DFT results

In the lab, LaPt2 (Fd-3m) shows a volume of 19.58 Å³/atom (diffraction). Within PBE, C15 LaPt2 in Fd-3m is found to have a volume of 20.3 Å³ per atom.
When WS2 (P63/mmc) is measured, the highest zone-centre phonon is 438 cm⁻¹ (at 300 K, by infrared reflectance, on a pressed pellet). Within SevenNet-l3i5+D3(BJ) (machine-learned potential), 3R-WS2 in R3m (remark: without LO-TO splitting) is found to have a top optical phonon of 440 cm⁻¹.
3R-MoSSe was studied in revTPSS, where its calculated smallest direct gap equals 1.670 eV.
SnWO5 in Pm was studied in PET-OMAD-S (machine-learned potential), where its volume equals 13.6 Å³ per atom.
Within PBE, rhombohedral CuInGaO₄ in #160 is found to have a net moment of 0.14 μB per atom.
In experiments on unstrained CoFe (Pm-3m), the saturation moment per atom is 2.42 μB (ordered alloy). orthorhombic CoFe in #65 (uniaxial strain ∥ [001]: -0.5%) was studied in PBEsol (remark: doubtful), where its net moment equals 2.13 μB per atom.
Within PBEsol, monoclinic In₂GaN₃ in #8 (-0.5% equibiaxial strain in (010)) (remark: doubtful: the gap is so narrow that the bands may be inverted) is found to have a mean electron mass of 0.03 electron masses.
Within MACE-MPA-0 (machine-learned potential), monoclinic Zn₄AlVO₈ in #10 (+2.4% axial strain along [001] at fixed cross-section) is found to have an energy relative to the unstrained cell of 4.167 meV/atom and a uniaxial stress, positive in tension of 5.204 GPa.
Within PBE, Hf3CoPd2Ge3 in Amm2 (+0.75% shear strain between [010] and [100]) is found to have a mean distance to the nearest neighbour of 2.564 Å, a shortest distance from Co to its first shell of neighbours of 2.434 Å and a longest distance from Co to its first shell of neighbours of 2.437 Å.
Within r²SCAN, HfSiC2 in P63mc (on the lattice of TiSiC2) is found to have a calculated smallest direct gap of 1.276 eV.
orthorhombic Mo₂PtAg in #25 (uniaxial strain ∥ [001]: +1%) was studied in PBE, where its longest distance from Pt to its first shell of neighbours equals 2.953 Å and its mean transverse strain equals -0.245 %.
Within PBE, rhombohedral Cs₄TiGeCl₁₂ in #166 is found to have an energy of formation of -1.68 eV per atom.
Within PBE+U, Li6V7O14 in P-1 is found to have a lattice constant a of 6.633 Å, a lattice constant b of 6.705 Å and a lattice constant c of 6.736 Å.
In the lab, AlN (P63mc) shows an electronic permittivity of 4.6. In the lab, AlN (phase not stated) shows a refractive index of 2.2 (single crystal, approximate, nearly constant over 400-600 nm). Within PBE+D3, AlN in Fm-3m is found to have a mean electronic relative permittivity of 5.129, a long-wavelength refractive index (mean over directions) of 2.265 and a birefringence (extraordinary less ordinary index) of 0.000.
Within LAK, orthorhombic NbTiS₄ in #31 (remark: doubtful: it includes the strain energy of another functional's geometry) is found to have an energy of formation of -1.24 eV per atom.
Within PET-OMat-S (machine-learned potential), rhombohedral CdMnSe₂ in #160 (remark: not the ground state; without LO-TO splitting) is found to have a top optical phonon of 203 cm⁻¹.
A nanosheet of SnGeTe₂ was studied in LDA (remark: doubtful: it includes the strain energy of another functional's geometry), where its energy of formation equals -0.04 eV per atom.
Within SevenNet-l3i5+D3(BJ) (machine-learned potential), NiSi3P4 in I-42m (+1.5% biaxial strain in the (110) plane, other dimensions held) is found to have an energy relative to the unstrained cell of 5.954 meV/atom and a mean in-plane stress, positive in tension of 3.587 GPa.
monoclinic silicon disulfide in #14 was studied in PBEsol0, where its calculated band gap equals 4.58 eV.
Experiment gives NbN (P-6m2) a volume of 10.44 Å³/atom (diffraction). Within r²SCAN, WC-type niobium mononitride is found to have a volume of 10.9 Å³ per atom.
Within PBEsol, monoclinic BST50 in #6 (uniaxial strain ∥ [010]: +2.25%) (remark: doubtful: the cells may differ in a second way, such as a distortion that only some of them made, so their differences needn't come from the stated change) is found to have a hole mass (harmonic mean over directions) of 1.157 m_e, an energy relative to the unstrained cell of 4.629 meV/atom and a uniaxial stress, positive in tension of 5.354 GPa.
Within optB88-vdW, rhombohedral Bi2Se3 in R-3m (-1% biaxial strain in the (0001) plane) is found to have an energy relative to the unstrained cell of 1.529 meV/atom and a mean in-plane stress, positive in tension of -0.827 GPa.
orthorhombic PdNiSi₂ in #26 (+3% (100) biaxial strain, out-of-plane dimension fixed) was studied in PBEsol, where its calculated band gap equals 0.00 eV.
Within PBE, cubic Sr₂CuWSe₆ in #225 is found to have a volume of 25.2 Å³ per atom.